Simulation summary

r2SCAN run on PbS (Cmcm) finished: calculated least direct gap = 1.56 eV [measured: PbS (rocksalt, Fm-3m): smallest direct gap 0.41 eV (300 K, direct)]
HSE06 run on lithium tetrachloroiodate (P4/n) finished: calculated least direct gap = 3.56 eV
HSE06 run on ZnGeSbP (Pna21) finished: calculated least direct gap = 1.14 eV, calculated band gap with spin-orbit coupling = 0.89 eV
HSE06 run on CsLuS2 (R-3m) finished: calculated least direct gap = 3.75 eV
HSE06 run on CsMnP (P4/nmm) finished: calculated least direct gap = 1.53 eV
HSE06 run on Li8TeO6 (R-3) finished: calculated least direct gap = 3.72 eV
HSE06 run on tetragonal Na3PS4 (P-421c) finished: calculated least direct gap = 3.37 eV [measured: band gap 4.05 eV (powder, UV-vis diffuse reflectance)]
HSE06 run on Na2Ni3S4 (Fddd) finished: calculated least direct gap = 2.06 eV
HSE06 run on KLu2F7 (Cmmm) finished: calculated least direct gap = 8.62 eV
vdW-DF-cx run on NbSCl (R3m) finished: calculated least direct gap = 1.10 eV
HSE06 run on GaRhO3 (R3c) finished: calculated least direct gap = 3.32 eV
HSE06 run on BaYAgSe3 (Cmcm) finished: calculated least direct gap = 2.39 eV
r²SCAN+rVV10 run on Li2Zn2Ga3P5 (I-4m2) finished: calculated least direct gap = 1.36 eV
r2SCAN run on BaThN2 (R-3m) finished: calculated least direct gap = 0.30 eV, calculated band gap with spin-orbit coupling = 0.09 eV
HSE06 run on CsKSnClF3 (Pnma) finished: calculated least direct gap = 3.71 eV
HSE06+D3 run on HIO3 (P212121) finished: calculated least direct gap = 4.76 eV, density = 4.64 g/cm³ [measured: density 4.63 g/cm³ (α)]